crystal & symmetry & theory & remark & result & expt. \\
\hline
Ta3WSeTe7 & Cm & r²SCAN+rVV10 & doubtful: the cell's symmetry or starting geometry may have kept it from a lower structure & lattice parameter along the a axis 6.278 angstrom; lattice constant b 3.623 angstrom & - \\
hexagonal InGaO3 & P63/mmc & GGA-PBEsol & - & lattice parameter along the a axis 3.326 angstrom; unit-cell edge length c 12.05 angstrom & a = 3.31, c = 12.039 Å (database record of J. Inorg. Nucl. Chem. 30) \\